NbWSe$_{4}$ [P$\bar{6}$m2, no. 187] by SCAN -> density of electronic states g(E) within roughly 0.2 eV on either side of the Fermi level 0.439 states/eV per atom
MnFe$_{2}$Ni$_{3}$ [P4/mmm, no. 123] by PET-OMat-S (machine-learned potential) -> G$_{VRH}$ 77.21 GPa, E$_{VRH}$ 198.4 GPa, stiffness matrix element C11 274.5 GPa, stiffness matrix element C12 19.28 GPa, stiffness matrix element C13 145.9 GPa, stiffness matrix element C33 273.4 GPa
PAsO4 [Pnma], -0.8% biaxial strain in the (001) plane by PBE+D3(BJ) -> lowest zone-centre optic mode frequency (negative when imaginary) 37.73 1/cm
B2 AlRu [Pm$\bar{3}$m, no. 221], on the lattice of TiRu by optB88-vdW -> computed electronic band gap 0.00 eV; vs experiment: unstrained AlRu (Pm-3m): band gap = 0 eV (metallic, no gap)
Sc2HfGeO7 [Cmc21] by PBEsol -> computed direct gap E$_{g}$,dir 1.764 eV
K$_{2}$PdCl$_{4}$ (potassium palladium(II) chloride) [P4/mmm, no. 123], +3.6% biaxial strain in the (100) plane, other dimensions held by PET-OMAD-S (machine-learned potential) -> E(ε) − E(0) 6.976 meV per atom, average in-plane stress (tensile positive) 0.988 GPa
Y$_{2}$Sc$_{2}$BN$_{5}$ [I4/mmm, no. 139] by PBEsol -> density of electronic states g(E) within roughly 0.2 eV on either side of the Fermi level 0.054 states/eV per atom
simple cubic Se [Pm-3m], at 4 GPa by PBEsol -> density of electronic states g(E) within roughly 0.2 eV on either side of the Fermi level 0.450 states/eV per atom, ⟨v$_{F}$⟩ 16.94 10⁵ m/s
NbMoCN [P3m1, no. 156], +1% uniaxial strain along [1-100] by PBEsol -> mean transverse strain ε$_{trans}$ -0.274 %
A15 Nb$_{3}$Rh by LAK -> density of electronic states g(E) within roughly 0.2 eV on either side of the Fermi level 0.557 states/eV per atom
ZrSnSe4, sheet by PBEsol -> work function Φ 5.83 eV
ZrNF (zirconium nitride fluoride) [F$\bar{4}$3m, no. 216] by PBE -> atomic volume 11.8 A^3/atom